DFT results

Within PET-OMat-S (machine-learned potential), Co2RhTa [P4/mmm, no. 123] (remark: without LO-TO splitting) is found to have a highest-frequency Γ mode without LO–TO splitting of 246 1/cm. alpha-Zr [P63/mmc] (at 1.5 GPa) was studied in EAM (force field) (remark: without LO-TO splitting), where its highest-frequency Γ mode without LO–TO splitting equals 182 1/cm. When MgGeO3 (R-3) is measured, the highest zone-centre phonon is 719 cm⁻¹ (powder, 293 K, Raman spectroscopy). Within PET-MAD-S 1.6 (machine-learned potential), magnesium metagermanate [R-3c, no. 167] (remark: without LO-TO splitting) is found to have a highest-frequency Γ mode without LO–TO splitting of 807 1/cm. Within PET-OMAD-S (machine-learned potential), Heusler SnNi2Ti (pressure: 6 GPa) (remark: without LO-TO splitting) is found to have a highest-frequency Γ mode without LO–TO splitting of 227 1/cm. Within PET-OMAD-S (machine-learned potential), hcp yttrium (remark: without LO-TO splitting) is found to have a highest-frequency Γ mode without LO–TO splitting of 122 1/cm. Within PET-OMat-S (machine-learned potential), NbRuN2 [P-6m2, no. 187] (remark: without LO-TO splitting) is found to have a highest-frequency Γ mode without LO–TO splitting of 533 1/cm. In the lab, unstrained SnS2 (P-3m1) shows a highest zone-centre phonon of 339 cm⁻¹ (single crystal, room-temperature far-infrared reflectivity). Within LDA, 2H-tin disulfide (biaxial ε_∥ = +1%, (0001) plane) (remark: without LO-TO splitting) is found to have a highest-frequency Γ mode without LO–TO splitting of 329 1/cm. ordered Ta0.5Nb0.5Ru [P4/mmm, no. 123] was studied in MACE-MPA-0 (machine-learned potential) (remark: without LO-TO splitting), where its highest-frequency Γ mode without LO–TO splitting equals 183 1/cm. rocksalt scandium monosulfide ((111) biaxial strain, ε_∥ = +3%, ε_⊥ = 0) was studied in PET-MAD-S 1.6 (machine-learned potential) (remark: without LO-TO splitting), where its highest-frequency Γ mode without LO–TO splitting equals 289 1/cm. In the lab, CdF2 (Fm-3m) at ambient pressure shows a highest zone-centre phonon of 315 cm⁻¹ (300 K, Raman scattering). fluorite CdF2 [Fm-3m] (at 6 GPa) was studied in PBEsol (remark: without LO-TO splitting), where its highest-frequency Γ mode without LO–TO splitting equals 332 1/cm. Within r2SCAN, GaAl2N3 [Immm, no. 71] (in the unit cell of Sc2GaN3) (remark: without LO-TO splitting) is found to have a highest-frequency Γ mode without LO–TO splitting of 502 1/cm. AgAl6 [R-3] was studied in PBEsol (remark: without LO-TO splitting), where its highest-frequency Γ mode without LO–TO splitting equals 293 1/cm. YAlN2 [P3m1] was studied in PBEsol (remark: without LO-TO splitting), where its highest-frequency Γ mode without LO–TO splitting equals 707 1/cm. Mo2NbW [P2/m, no. 10] was studied in PBEsol (remark: without LO-TO splitting), where its highest-frequency Γ mode without LO–TO splitting equals 262 1/cm. AlB2-type zirconium diboride ((11-20) biaxial strain, ε_∥ = -2.4%, ε_⊥ = 0) was studied in r2SCAN (remark: without LO-TO splitting), where its highest-frequency Γ mode without LO–TO splitting equals 850 1/cm. shandite Pb2Ni3S2 was studied in PBEsol (remark: without LO-TO splitting), where its highest-frequency Γ mode without LO–TO splitting equals 387 1/cm. AlBN2 [R3m] was studied in PET-OMAD-S (machine-learned potential) (remark: without LO-TO splitting), where its highest-frequency Γ mode without LO–TO splitting equals 1022 1/cm. Within PBEsol, δ′-niobium nitride [P63/mmc, no. 194] (biaxial ε_∥ = -1%, (0001) plane) (remark: without LO-TO splitting) is found to have a highest-frequency Γ mode without LO–TO splitting of 670 1/cm. Within PET-MAD-S 1.6 (machine-learned potential), HfSiC2 [P3m1] (remark: without LO-TO splitting) is found to have a highest-frequency Γ mode without LO–TO splitting of 825 1/cm. VMoN2 [Imm2] was studied in PET-OMat-S (machine-learned potential) (remark: without LO-TO splitting), where its highest-frequency Γ mode without LO–TO splitting equals 640 1/cm. Within PBEsol, fluorite-type SrCl2 [Fm-3m] (-4.5% uniaxial strain along [111]) (remark: without LO-TO splitting) is found to have a highest-frequency Γ mode without LO–TO splitting of 188 1/cm. Measurements on BaSnO3 (cubic perovskite, Pm-3m) find a highest zone-centre phonon of 723 cm⁻¹ (single crystal, LO3 mode, flux-grown, far-IR spectroscopy). cubic BaSnO3 [Pm-3m] (at 10 GPa) was studied in PET-OMAD-S (machine-learned potential) (remark: without LO-TO splitting), where its highest-frequency Γ mode without LO–TO splitting equals 694 1/cm. Within EAM (force field), γ-titanium aluminide [P4/mmm, no. 123] (biaxial ε_∥ = -1.5%, (001) plane) (remark: without LO-TO splitting) is found to have a highest-frequency Γ mode without LO–TO splitting of 415 1/cm. Ga2InN3 [P3m1, no. 156] was studied in PBEsol (remark: without LO-TO splitting), where its highest-frequency Γ mode without LO–TO splitting equals 693 1/cm. Within vdW-DF2, Ba2NCl [R-3m] (remark: without LO-TO splitting) is found to have a highest-frequency Γ mode without LO–TO splitting of 349 1/cm. Au2InSb [P-6m2, no. 187] was studied in PBEsol (remark: without LO-TO splitting), where its highest-frequency Γ mode without LO–TO splitting equals 163 1/cm. Within PBEsol, YAu2 [I4/mmm] (remark: without LO-TO splitting) is found to have a highest-frequency Γ mode without LO–TO splitting of 173 1/cm. Within PBEsol, Al3P2Sb [I-4m2, no. 119] (biaxial ε_∥ = -0.8%, (001) plane) (remark: without LO-TO splitting) is found to have a highest-frequency Γ mode without LO–TO splitting of 416 1/cm. Experimentally, unstrained SrS (NaCl type, Fm-3m) has a zone-centre TO phonon of 194 cm⁻¹. strontium sulfide [Fm-3m, no. 225] (in the unit cell of CaS) was studied in PBEsol (remark: without LO-TO splitting), where its highest-frequency Γ mode without LO–TO splitting equals 255 1/cm. cubic BaCl2 [Fm-3m] was studied in PET-OMAD-S (machine-learned potential) (remark: without LO-TO splitting), where its highest-frequency Γ mode without LO–TO splitting equals 158 1/cm. Al2RhLi [Fm-3m, no. 225] was studied in PBEsol (remark: without LO-TO splitting), where its highest-frequency Γ mode without LO–TO splitting equals 456 1/cm. Within PBE, Co2RuTa [P4/mmm, no. 123] (remark: without LO-TO splitting) is found to have a highest-frequency Γ mode without LO–TO splitting of 232 1/cm.